The (010) facet of orthorhombic zinc germanium nitride (film thickness 16.2 Å) was studied in DFT-PBEsol, where its ionization energy equals 6.04 eV.
Within LAK, TiTaSi4 (space group C2/m) (remark: doubtful: it includes the strain energy of another functional's geometry) is found to have a ΔHf of -0.29 eV atom⁻¹.
A sheet of W₄SeS₇ (space group #160) (1 monolayer) was studied in PBE+D3(BJ) (remark: doubtful), where its electron affinity χ equals 3.83 eV.
FeCoF₄ (space group #65) was studied in DFT-PBE, where its unit-cell parameter a equals 6.690 Å, its cell length b equals 6.787 Å and its unit cell dimension c equals 3.243 Å.
Ca₃SiGe₅ (space group #146) was studied in DFT-PBEsol (remark: doubtful: it includes the strain energy of another functional's geometry), where its ΔHf equals -0.48 eV atom⁻¹.
A neutral Zr-on-vanadium antisite in Zr₂VN₃ (space group #164) (simulation box of 24 atoms) was studied in DFT-PBEsol (remark: doubtful), where its mean radial shift ⟨Δr⟩ of the defect's first neighbours (negative if inward) equals 0.066 Å and its maximum host-atom displacement equals 0.069 Å.
stishovite (silica) was studied in HSE06@PBE, where its calculated energy gap equals 7.85 eV. Experiment gives it an optical gap of 8.75 eV (single crystal, 290 K, optical absorption threshold).
Within HSE06@PBE, Ga₂AlAs₃ (space group #44) is found to have a calculated smallest direct gap of 1.317 eV.